1. MgZn$_{3}$SSe$_{3}$ in Pm, No. 6, (001) plane strained biaxially by -1%: r2SCAN lattice constant a 7.940 Å, lattice constant b 3.967 Å, lattice constant c 11.45 Å, density 4.507 g/cm³, mean distance to the nearest neighbour 2.420 Å, shortest distance from S to its first shell of neighbours 2.348 Å
2. TaSTe, 2D sheet, biaxial in-plane strain ε = +4%: PBE (remark: without LO-TO splitting) highest zone-center phonon frequency 294 cm⁻¹
3. cinnabar-type HgSe in P3221: PET-OMAD-S+D3(BJ) (machine-learned potential) shear modulus (Hill average) 17.94 GPa, Young's modulus (Hill average) 47.11 GPa, elastic constant C11 60.61 GPa, elastic constant C12 22.18 GPa, elastic constant C13 37.43 GPa, elastic constant C33 71.40 GPa [expt.: HgSe (F-43m): shear modulus 14.8 GPa (isotropic average of measured elastic constants)]
4. SrAgSeBr in P4/nmm: PBEsol hole mass (harmonic mean over directions) 0.496 m_e
5. SiGe$_{3}$C$_{4}$ in P$\bar{4}$3m, No. 215, (111) plane strained biaxially by +3%: GW (G₀W₀@PBE) calculated band gap 2.17 eV
6. Pb2SeTe in C2/m: LDA calculated smallest direct gap 0.276 eV [expt.: PbSe0.5Te0.5 (alloy, Fm-3m): band gap 0.3 eV (300 K, optical gap)]
7. TiMoIrAg in Pmm2, No. 25: rSCAN density of states within about 0.2 eV of the Fermi level 0.876 states/eV per atom, mean Fermi velocity 2.985 10⁵ m/s
8. Sn$_{3}$SSe$_{5}$ in P3m1, No. 156, (0001) plane strained biaxially by +2%: SevenNet-0+D3(BJ) (machine-learned potential) volume 24.7 Å³ per atom
9. Heusler FeCo$_{2}$In in Fm$\bar{3}$m, No. 225, +2% uniaxial deformation along [111]: RPBE mean Fermi velocity 5.488 10⁵ m/s, largest spin moment on one atom 2.810 μB
10. LiScO$_{2}$ in P$\bar{6}$m2, No. 187: PBEsol0 calculated band gap 5.36 eV
11. NaMnP in P4/nmm, No. 129: PBEsol volume 16.1 Å³ per atom
12. Na$_{2}$H$_{2}$OTe in Pm, No. 6: SevenNet-0 (machine-learned potential) lowest optical phonon at the zone centre (negative if imaginary) 65.76 cm⁻¹